{"compound": "ordered Sn0.5Ge0.5S0.5Se0.5", "space_group": "Pm", "method": "r2SCAN+rVV10", "shortest center-to-vertex distance in the S coordination polyhedron [Å]": 2.434, "longest S–X distance (X = first-shell neighbor) [Å]": 2.632}
{"compound": "FeCoPtRh", "space_group": "Pmmm", "method": "BLYP", "net magnetization [μB/atom]": 1.27}
{"compound": "Ni2Cu2N", "space_group": "P4/mmm", "system": "+1.6% uniaxial strain along [110]", "method": "r2SCAN+rVV10", "maximum local spin moment [μB]": 0.536}
{"compound": "PdSi", "space_group": "Pm-3m", "method": "WC", "density of states N(E) averaged over approximately EF ± 0.2 eV [states/eV per atom]": 0.329, "mean magnitude of the group velocity on the Fermi surface [10⁵ m/s]": 9.678}
{"compound": "β-Si3N4", "space_group": "P63/m", "lab value": "Si3N4 (cubic spinel, Fd-3m): band gap 4.8 eV (powder, soft X-ray absorption and emission spectroscopy)", "method": "r2SCANh", "calculated minimum direct band gap [eV]": 5.999}
{"compound": "CaPbSn2O6", "space_group": "P4/mmm", "method": "DFT (PBEsol)", "volume per atom [Å3/atom]": 13.3}
{"compound": "ordered Hf0.5Zr0.5Se2", "space_group": "P-3m1", "system": "+2.25% biaxial strain in the (0001) plane", "method": "HSE06@PBE", "calculated electronic band gap [eV]": 1.03}
{"compound": "Ta2NbN3", "space_group": "Cm", "system": "-0.8% biaxial strain in the (001) plane", "method": "DFT (PBE)", "longest Ta–X distance (X = first-shell neighbor) [Å]": 2.244, "ε⊥ (normal to the (001) plane) [%]": 0.472}
{"compound": "Ga2AlP3", "space_group": "I-4m2", "system": "-1.6% biaxial strain in the (001) plane", "method": "GFN1-xTB (tight binding)", "lowest optical phonon frequency at Γ (imaginary shown as negative) [1/cm]": 86.16}
{"compound": "CuFeOTe", "space_group": "P4/nmm", "system": "+1.2% biaxial strain in the (001) plane", "method": "rev-vdW-DF2", "density of states N(E) averaged over approximately EF ± 0.2 eV [states/eV per atom]": 0.934, "spin polarization P close to the Fermi level [%]": -55.12, "maximum local spin moment [μB]": 3.174, "strain energy [meV per atom]": 3.124, "average in-plane stress (tensile positive) [GPa]": 2.190}
{"compound": "Fe3CoPt3Ni5", "space_group": "Pmm2", "system": "-1.5% biaxial strain in the (001) plane", "method": "DFT (PBE)", "volume per atom [Å3/atom]": 12.3}
{"compound": "Li6SbBi", "space_group": "R-3m", "system": "+1% biaxial strain in the (0001) plane", "method": "DFT (PBEsol)", "remark": "doubtful", "average high-frequency dielectric constant": 11.36, "static refractive index n(0) averaged over directions": 3.371}